First-principles data

1. Mg2CaAsP [P21/c, #14]: hybrid DFT (HSE06) calculated band gap 2.00 eV
2. LiBa2ScSi2 [Ibam]: r²SCAN+rVV10 calculated band gap 0.00 eV
3. BiNa3O4 [P2/c, #13]: hybrid DFT (HSE06) calculated band gap 2.61 eV [measured: band gap = 2.61 eV (monoclinic, powder)]
4. NbZrLi3Te2O12 [P1, #1]: r²SCANh calculated band gap 3.68 eV
5. VCsTeO6 [Ima2, #46]: hybrid DFT (HSE06) calculated band gap 3.41 eV
6. Ga4Co2O9 [C2/m, #12]: r²SCAN+U calculated band gap 2.28 eV
7. sodium peroxide [P-62m, #189], start: r²SCAN: GW (G0W0@r²SCAN) calculated band gap 6.05 eV
8. ordered Mg0.2Zn0.8Se [Imm2, #44]: hybrid DFT (HSE06) calculated band gap 2.31 eV
9. AgBaAsS3 [P213, #198]: hybrid DFT (HSE06) calculated band gap 3.51 eV
10. lanthanum orthotellurate [P212121, #19]: DFT (PBEsol) calculated band gap 3.12 eV [measured: optical gap = 4.3 eV (roughly, at an unstated temperature, from a diffuse-reflectance Tauc plot, on a powder)]
11. MgHg2Te3 [P3m1]: hybrid DFT (HSE06) calculated band gap 0.63 eV
12. MgRa2H2S2 [I4/mmm, #139]: hybrid DFT (HSE06) calculated band gap 3.57 eV
13. sodium niobate [P212121, #19]: evGW0 calculated band gap 4.30 eV [measured: NaNbO3 (perovskite, Pbcm): band gap = 3.3 eV]
14. Sr2CuH5 [Ama2]: hybrid DFT (HSE06) calculated band gap 2.91 eV
15. BeZn3Te4 [I-42m, #121]: DD-r²SCANH with spin-orbit coupling calculated band gap 2.74 eV
16. Cu2BaO4 [Imma, #74]: HSEsol calculated band gap 2.93 eV
17. CaCsSb [P4/nmm, #129]: HSE06+D3 calculated band gap 2.41 eV
18. BaRuP2O7 [P21/c]: r²SCAN+rVV10 calculated band gap 2.08 eV
19. Al5Y8Sr8Ba8Si3O37N3 [P1, #1]: DFT (r2SCAN) calculated band gap 3.32 eV
20. La2Gd4O9 [C2/m]: hybrid DFT (HSE06) calculated band gap 5.43 eV
21. Y8AgSc7O16(O2)8 [Cm]: hybrid DFT (HSE06) calculated band gap 1.10 eV
22. Bi2BaSe4 [R-3m, #166]: G0W0 with spin-orbit coupling calculated band gap 0.64 eV
23. scandium carbonate [R-3c, #167]: hybrid DFT (HSE06) calculated band gap 5.75 eV
24. Ca14KB5N15 [P4/m, #83]: DFT (r2SCAN) calculated band gap 0.00 eV
25. Th3Ca2Na2N6 [R-3m, #166]: hybrid DFT (HSE06) calculated band gap 2.49 eV
26. AlCdNaAs2 [Cmc21, #36]: hybrid DFT (HSE06) calculated band gap 1.17 eV
27. SnZr4Hf6O21 [P-1, #2]: hybrid DFT (HSE06) calculated band gap 2.96 eV
28. Tl3AgPd4 [P4/mmm, #123]: DFT (r2SCAN) calculated band gap 0.00 eV
29. SrB2O4 [Pbcn]: hybrid DFT (HSE06) calculated band gap 6.83 eV
30. Al3O5H [P-1, #2]: hybrid DFT (HSE06) calculated band gap 7.47 eV
31. Nb6LiO12 [P1, #1]: DFT (r2SCAN) calculated band gap 0.00 eV
32. Ba4Ti11O26 [P1]: hybrid DFT (HSE06) calculated band gap 4.18 eV